DFT results

According to PBEsol, Hf1 S3 Se1 Sn1 (space group P3m1, No. 156) (+2.4% uniaxial deformation along [1-100], cell otherwise fixed) has a calculated band gap of 0.42 eV. At the MACE-MPA-0 (machine-learned potential) level, perovskite MgCNi3 shows a volume of 11.1 Å³/atom. At the SevenNet-0 (machine-learned potential) level, ordered Ta0.6Nb0.4C (space group C2/m, No. 12) shows a lowest optical phonon at the zone centre (negative if imaginary) of 78.18 cm⁻¹. According to revPBE, RuCo2NiSi8 (ruthenium cobalt nickel silicide) (space group C2/m, No. 12) ((010) biaxial strain, ε = +1%) (remark: doubtful: the average over energy may be far from the value at the Fermi level itself, and can even change the other way) has a density of states within about 0.4 eV of the Fermi level of 0.394 states/eV per atom. According to r2SCAN, In2GaAlSb4 (indium gallium aluminum antimonide) (space group P-4m2, No. 115) ([001] axis strained uniaxially by +1%) has a mean transverse strain of -0.314 %. At the PBEsol level, SrPbSn2O6 (strontium lead tin oxide) (space group P4/mmm, No. 123) shows a density of 7.738 g/cm³, a mean distance to the nearest neighbour of 2.200 Å, a lattice constant a of 4.070 Å, a lattice constant c of 8.140 Å and a mean distance from the Sr site to its 12 nearest neighbours of 2.860 Å. Experimentally, C (phase not stated) has a band gap of 5.4 eV. According to GFN1-xTB (tight binding), 3R graphite (carbon) has a calculated band gap of 0.00 eV. At the PBEsol level, In2GaSb3 (indium gallium antimonide) (space group Imm2, No. 44) ([100] axis strained uniaxially by +3.6%) shows a longest distance from Ga to its first shell of neighbours of 2.724 Å and a mean transverse strain of -1.014 %. According to PET-MAD-S 1.6 (machine-learned potential), the Ta-W compound TaW (space group Pm-3m, No. 221) has a volume of 16.9 Å³/atom. According to SevenNet-0 (machine-learned potential), half-Heusler MgPtSb has a formation energy of -0.71 eV/atom. At the revPBE level, HfZr4N5 (space group I4/m) (+1.2% biaxial strain in the (100) plane) shows a volume of 12.5 Å³/atom. Experiment gives unstrained BaTiO3 (Pm-3m) a volume of 12.87 Å³/atom (diffraction). According to PET-OMAD-S (machine-learned potential), cubic perovskite barium titanate ([111] axis strained uniaxially by -1.5%) has a volume of 12.4 Å³/atom. Measurements on WO3 (P21/c) find a volume of 13.22 Å³/atom (diffraction). At the PBE level, monoclinic tungsten trioxide (space group P21/c, No. 14) shows a volume of 14.4 Å³/atom. At the LAK level, Cd2HgS3 (cadmium mercury sulfide) (space group I-4m2, No. 119) ((001) biaxial strain, ε = +2%) shows an energy relative to the unstrained cell of 3.340 meV/atom and a mean in-plane stress, positive in tension of 0.917 GPa. According to SevenNet-0 (machine-learned potential), MgCdZn2O4 (space group Ima2) has a bulk modulus of 107 GPa. At the rev-vdW-DF2 level, C2 Ge1 Sn1 V2 (space group P3m1, No. 156) shows a calculated band gap of 0.00 eV. At the PET-OMat-S (machine-learned potential) level, MgY2S4 (magnesium yttrium sulfide) (space group P-6m2, No. 187) (keeping the MgY2Se4 lattice) (remark: without LO-TO splitting) shows a highest zone-center phonon frequency of 366 cm-1. According to PBEsol, HfZrO4 (space group P-4m2) (+1.6% uniaxial strain along [001]) has a lattice constant a of 3.563 Å, a lattice constant c of 5.236 Å, a density of 8.335 g/cm³, a mean distance to the nearest neighbour of 2.061 Å, a shortest distance from O to its first shell of neighbours of 2.055 Å and a longest distance from O to its first shell of neighbours of 2.066 Å. At the WC level, the Fe-Co-Pt-Ni compound FeCoPtNi (space group Pmmm, No. 47) (external pressure of 4.5 GPa) shows a density of states within about 0.2 eV of the Fermi level of 0.697 states/eV per atom, a spin polarisation near the Fermi level of -47.58 % and a largest spin moment on one atom of 2.824 μB. According to rev-vdW-DF2, Ca2ScTaO6 (space group P4/mmm) (remark: doubtful) has a hole mass (harmonic mean over directions) of 0.745 m_e. At the PET-OMAD-S (machine-learned potential) level, the Cs-Sr compound CsSr4 (space group R-3m, No. 166) shows a lowest optical phonon at the zone centre (negative if imaginary) of 17.30 cm⁻¹. At the PBEsol level, As1 Ga1 In1 P1 (space group P3m1, No. 156) (external pressure of 2 GPa) shows a lowest optical phonon at the zone centre (negative if imaginary) of 43.70 cm⁻¹. As measured, Si (Fd-3m) has a volume of 20.02 Å³/atom (298 K, diffraction). According to PBE, Si (space group P43212) has a volume of 18.4 Å³/atom. At the PET-OMat-S (machine-learned potential) level, CrMoB8 (space group C2/m) shows a volume of 8.0 Å³/atom.